Simulation summary

Compound  Space group  Case  Functional  Remark  Result  lab value
orthorhombic ordered In0.5Ga0.5P  Pmn2_1  (100) surface plane, 4.0 Å thick layer  DFT-PBE  -  EA 3.66 eV  -
hexagonal Re2C  P6_3/mmc  H(i)[0] center, 24-atom supercell, C-rich conditions  r2SCAN+SOC  doubtful: it includes the strain energy of another functional's geometry  E_form 0.70 eV  -
trigonal Cd5HgS3Te3  P3m1  Sb(Te) center (site 2 of 3), substituted fraction x = 1/9  PW91  doubtful: the moment doesn't fit the electron count, so bands are partly filled on this k-mesh  total spin magnetic moment of the cell 0.663 Bohr magnetons; max. atomic spin moment ms 0.112 Bohr magnetons  -
tetragonal Cs2AgInCl4F2  I4/mmm  -  DFT-r2SCAN  doubtful: the cell and its end members may not have kept one structure  mixing energy relative to Cs2AgInCl6 and Cs2AgInF6 in the Fm-3m structure 30.56 meV per atom  -
orthorhombic TaW3Si8  Fmmm  Vac(W)[0] center (site 1 of 2), 24-atom simulation cell  DFT-PBE  -  mean outward displacement of first-shell atoms from the defect site -0.031 Å; largest host-atom relaxation distance 0.045 Å  -
Pb6Zn2S3Se5  Pm  neutral Pb-on-S antisite (next to 3 Pb), 32-atom cell  vdW-DF-cx  doubtful: the moment doesn't fit the electron count, so bands are partly filled on this k-mesh  total spin magnetic moment of the cell 1.682 Bohr magnetons; max. atomic spin moment ms 0.554 Bohr magnetons  -
monoclinic RuNiSi2  P2_1  -  DFT-r2SCAN  doubtful: it includes the strain energy of another functional's geometry  E_f -0.58 eV per atom  -
diamond cubic Si  Fd-3m  (111) surface, 12.5 Å film, hydrogen-capped  DFT-PBE  -  calculated min. direct gap 1.652 eV  bulk Si (Fd-3m): smallest direct gap 3.4 eV (300 K)
cubic scandium nitride  -  (001) surface plane, 6.8 Å thick layer  HSE03  -  calculated min. direct gap 1.008 eV  bulk ScN (rock-salt, Fm-3m): smallest direct gap 2.1 eV
iron phosphorus trisulfide (FePS3)  -  P(Fe)[0] center in a sheet, 30-atom simulation cell  DFT (LDA)  -  work function Φ 4.53 eV  -
YIn2N3  Immm  (010) surface, 7.2 Å film  rev-vdW-DF2  -  IP 4.37 eV  -
rhombohedral Ni6Al7In2  R3  -  DFT-PBE  -  average volume per atom 14.8 Å³ per atom  -
orthorhombic Cd2Mg2S3Se  Pmm2  Bi(Mg) center (next to 4 S), dopant: Bi, 12.5%  DFT-r2SCAN  -  calculated ε(lowest unoccupied) − ε(highest occupied) 0.000 eV  -
orthorhombic ordered In0.8Ga0.2As  Imm2  -  PBEsol0  -  calculated energy gap 0.88 eV  In0.8Ga0.2As (alloy, zinc blende, F-43m): band gap 0.51 eV (film, 300 K, photoluminescence)
SnGeO4  I41md  -  MACE-MPA-0 (machine-learned potential)  -  average volume per atom 11.2 Å³ per atom  -
RuGe  Pm-3m  neutral Ru-on-Ge antisite, 32-atom cell  DFT-r2SCAN  doubtful  total spin magnetic moment of the cell 0.296 Bohr magnetons; max. atomic spin moment ms 0.241 Bohr magnetons  -
trigonal tin dioxide (SnO2)  P3_221  Vac(O)[0] center, 27-atom supercell, Sn-rich conditions  LAK  doubtful: it includes the strain energy of another functional's geometry  E_form 0.16 eV  -
orthorhombic WIrO4  Cmmm  -  CHGNet 0.3.0 (machine-learned potential)  doubtful: it relaxed to a cell whose proportions differ from the given one's by over 8%; without LO-TO splitting  highest optical phonon frequency at Γ 567 cm-1  -
magnesium oxide (MgO)  -  (10-10) surface slab, approximately 12 Å thick, with Zn on the outermost Mg sites  HSE06+D4  -  EA 2.85 eV  -
Nb2WMoS8  Pmm2  Fe substituting for Mo, 1 in 4  r2SCAN+rVV10  doubtful: it includes the strain energy of another functional's geometry  substitution energy 1.90 eV  -
SnZrF6  P2/c  sheet, 1 layer  rev-vdW-DF2  -  cleavage energy 0.41 J/m2  -
trigonal HfZr3Ti2N6  P-3m1  Vac(Ti)[0] center, 48-atom simulation cell  DFT-PBEsol  -  mean outward displacement of first-shell atoms from the defect site 0.100 Å; largest host-atom relaxation distance 0.102 Å  -
GaAlN2  Pmn21  (100) surface, 6.3 Å film  DFT (LDA)  doubtful: it includes the strain energy of another functional's geometry  E_surf 2.19 J/m2  -
HfSnS2Se2  Cm  -  DFT-PBEsol  -  mean density of states in a window of roughly ±0.2 eV centred on EF 0.193 states/eV per atom  -
zinc blende gallium arsenide  F-43m  (110) surface plane, 8.0 Å thick layer  DFT-r2SCAN  doubtful: it includes the strain energy of another functional's geometry  E_surf 0.71 J/m2  surface energy 0.73 J/m² (single crystal, (110) face, indentation bend fracture)
MoCrO4  Cmmm  (100) surface, 6.5 Å film  DFT-PBE  not the ground state  work function Φ 5.74 eV  -
orthorhombic CoPd2Ni  Pmm2  (110) surface plane, 8.5 Å thick layer  RPBE  -  calculated energy gap 0.00 eV  -
triclinic SnGeS3Se  P1  -  DFT-r2SCAN  -  maximum zone-centre phonon frequency ω_max of the modelled cell 398.4 cm-1; mixing energy relative to Sn2S3Se and Ge2S3Se in the C2 structure -3.712 meV per atom  -
monoclinic Ta2PdS6  C2/m  two-dimensional (2D) nanosheet, 2L  DFT (LDA)  -  work function Φ 5.82 eV  -
scheelite lutetium orthovanadate  -  -  DFT-PBE  -  E_f -3.02 eV per atom  -
Al3Co  Pm-3m  (111) surface, 8.6 Å film  MEAM (force field)  -  E_surf 1.15 J/m2  -
orthorhombic ordered GaP0.25As0.75  Amm2  Vac(As)[0] center (site 1 of 2), -1.5% biaxial (001) strain, 48-atom supercell, elemental reference states  PBEsol+D3(BJ)  doubtful: it includes the strain energy of another functional's geometry  E_form 2.94 eV  -